Calculated properties

When a two-dimensional structure of Ga₂In₂Se₃S is calculated with PBE+D4 (remark: doubtful: it includes the strain energy of another functional's geometry), the formation energy is -0.44 eV per atom.
When HgCd₄S₅ in I-4m2, #119 is calculated with Stillinger-Weber (force field), the shear modulus (Hill average) is 37.69 GPa, the Young's modulus (Hill average) is 94.15 GPa, the elastic constant C11 is 115.6 GPa, the elastic constant C12 is 29.46 GPa, the elastic constant C13 is 41.86 GPa and the elastic constant C33 is 104.7 GPa.
When the (010) facet of GeSiO₄ in Cmmm, #65 (12.4 Å thick) is calculated with SevenNet-0 (machine-learned potential), the surface energy is 0.91 J/m².
When a neutral vacancy (Va(Au)) in 2H-gold (periodic cell with 36 atoms) is calculated with DFT-PBE, the density of states within about 0.4 eV of the Fermi level is 0.283 states/eV per atom.
When a neutral vacancy (Va(W)) in W (tungsten) (periodic cell with 32 atoms) is calculated with DFT-r2SCAN, the mean outward shift of the defect site's first shell of neighbours is -0.025 Å and the largest shift of a host atom is 0.027 Å.
We ran DFT (LDA) on the (11-20) facet of NiTeSe in P3m1, #156 (5.5 Å thick) (remark: doubtful: it includes the strain energy of another functional's geometry) and found that its surface energy is 0.95 J/m².
When bismuth substituting for molybdenum (Bi(Mo)) in a sheet of MoTe₂ (molybdenum ditelluride) (8.33% Bi doping) is calculated with DFT-PBEsol, the work function is 4.68 eV.
We ran DFT-PBEsol on chalcopyrite copper aluminum disulfide in I-42d, #122 and found that its volume is 18.1 Å³ per atom. In the lab, it shows a volume of 18.57 Å³/atom (diffraction).
We ran optB86b-vdW on Sn₂SSe in R-3m, #166 (remark: doubtful: it includes the strain energy of another functional's geometry) and found that its formation energy is -0.54 eV per atom.
When the (110) facet of HfZrN₂ in P4/mmm, #123 (11.3 Å thick) is calculated with revPBE, the computed band gap is 0.00 eV.
We ran DFT-PBE on Cd₄PbSe₅ in Imm2, #44 and found that its lattice constant a is 4.427 Å, its lattice constant b is 22.81 Å, its lattice constant c is 6.296 Å, its density is 5.493 g/cm³, its mean distance to the nearest neighbour is 2.713 Å and its shortest distance between two atoms is 2.682 Å.
When the (11-20) facet of ZnMgSe₂ in P3m1, #156 (10.2 Å thick) is calculated with DFT-PBE (remark: doubtful: it includes the strain energy of another functional's geometry), the surface energy is 0.32 J/m².